Calculated properties

Q: What does DFT-HSE06 give for a (101) slab of melilite-type Na2LiBe2F7 (terminated by F (out of 3 F) over Na, 2 F (out of 3 F) and Be, from the bulk band edges)?
A: The valence band maximum below the vacuum level is 10.22 eV.

Q: What does DFT-HSE06 give for a (101) slab of BaNd2PtO5 (P4/mbm, No. 127) (terminated by Nd over 2 O, from the bulk band edges) (remark: 4f levels left out)?
A: The valence band maximum below the vacuum level is 4.78 eV.

Q: What does DFT-HSE06 give for a (110) slab of Ag3Rh(PO4)2 (C2/m, No. 12) (terminated by AgO (out of AgPO) over P (out of AgPO) and 2 O, from the bulk band edges)?
A: The valence band maximum below the vacuum level is 7.00 eV.

Task: estimate the DFT-r2SCAN result for a (100) slab of Na3VOS3 (Cmc21, No. 36) (terminated by Na over S, from the bulk band edges).
Answer: valence band maximum below the vacuum level 5.61 eV

Task: estimate the r²SCAN+rVV10 result for the (110) surface of AgGaTeSe (Cc) (ending in Se over Ga, from the bulk band edges).
Answer: valence band maximum below the vacuum level 5.55 eV

Q: What does DFT-r2SCAN give for a (100) slab of BaTiO3 (Amm2, No. 38) (terminated by TiO2 over BaO, from the bulk band edges)?
A: The valence band maximum below the vacuum level is 6.73 eV.

Q: What does DFT-HSE06 give for the (10-11) surface of CoBr2 (P-3m1) (ending in Br over Co, from the bulk band edges)?
A: The valence band maximum below the vacuum level is 7.92 eV.

Task: estimate the DFT-HSE06 result for a (010) slab of Y5Co2O12 (P1, No. 1) (terminated by 2 Y over 4 O, from the bulk band edges).
Answer: valence band maximum below the vacuum level 4.64 eV

Q: What does r²SCAN+rVV10 give for a (110) slab of Sb2Te2S (Pnma, No. 62) (terminated by Te over Te, Sb and Sb, from the bulk band edges)?
A: The valence band maximum below the vacuum level is 5.02 eV.

Q: What does DFT-HSE06 give for the (11-20) surface of Ba12Cl5F19 (P-62m) (ending in 2 F over 2 Cl, from the bulk band edges)?
A: The valence band maximum below the vacuum level is 8.05 eV.

Q: What does DFT-HSE06 give for a (001) slab of double perovskite Sr2MgMoO6 (I4/m, No. 87) (terminated by Sr2O2 over MgMoO4, from the bulk band edges)?
A: The valence band maximum below the vacuum level is 5.38 eV.

Q: What does DFT-r2SCAN give for the (10-11) surface of Sr6YRh(BO3)6 (R-3) (ending in half a plane of YO2 over B, from the bulk band edges)?
A: The valence band maximum below the vacuum level is 4.98 eV.

Task: estimate the DFT-r2SCAN result for a (001) slab of beta-CdP2 (terminated by Cd over P, from the bulk band edges).
Answer: valence band maximum below the vacuum level 4.79 eV

Q: What does DFT-HSE06 give for a (001) slab of LiSrSb (Pnma, No. 62) (terminated by Sr over Sb, from the bulk band edges)?
A: The valence band maximum below the vacuum level is 2.30 eV.

Task: estimate the DFT-r2SCAN result for a (110) slab of Ag2SiS3 (Cmc21, No. 36) (terminated by 2 S over Si, from the bulk band edges).
Answer: valence band maximum below the vacuum level 5.90 eV

Task: estimate the DFT-r2SCAN result for a (11-20) slab of Mg2InSbO6 (R3, No. 146) (terminated by O over O, O and Mg2InSb, from the bulk band edges).
Answer: valence band maximum below the vacuum level 8.04 eV

Task: estimate the DFT-HSE06 result for the (10-11) surface of AgScSe2 (P-3m1) (ending in half a plane of Ag over Se, from the bulk band edges).
Answer: valence band maximum below the vacuum level 5.74 eV

Q: What does DFT-r2SCAN give for a (100) slab of CoSb2-type RhP2 (terminated by P over Rh, from the bulk band edges)?
A: The valence band maximum below the vacuum level is 5.28 eV.

Q: What does DFT-r2SCAN give for a (001) slab of tetragonal double perovskite Sr2CdWO6 (terminated by O over 2 Sr, from the bulk band edges)?
A: The valence band maximum below the vacuum level is 4.53 eV.

Task: estimate the DFT-r2SCAN result for the (101) surface of anatase TiO2 (I41/amd) (ending in O over Ti, from the bulk band edges).
Answer: valence band maximum below the vacuum level 7.58 eV
Measurements on it find an ionisation energy of 8.07 eV ((101) face, photoelectron spectroscopy).

Q: What does DFT-HSE06 give for a (10-10) slab of BaCaMgF6 (P-31c, No. 163) (terminated by Ca (out of CaMg) over 2 F, 2 F, Mg (out of CaMg) and 2 F, from the bulk band edges)?
A: The valence band maximum below the vacuum level is 8.46 eV.

Q: What does r²SCAN+rVV10 give for the (100) surface of Cs2LiLuCl6 (Fm-3m) (ending in half a plane of Cs2Cl2 over LiLuCl4, from the bulk band edges)?
A: The valence band maximum below the vacuum level is 6.42 eV.

Q: What does DFT-r2SCAN give for a (102) slab of BaMg2OsH8 (P42/mmc, No. 131) (terminated by a half layer of H over Mg, from the bulk band edges)?
A: The valence band maximum below the vacuum level is 4.95 eV.

Task: estimate the DFT-r2SCAN result for the (100) surface of Cd4BeS5 (I-4) (ending in S over Cd and Cd, from the bulk band edges).
Answer: valence band maximum below the vacuum level 7.36 eV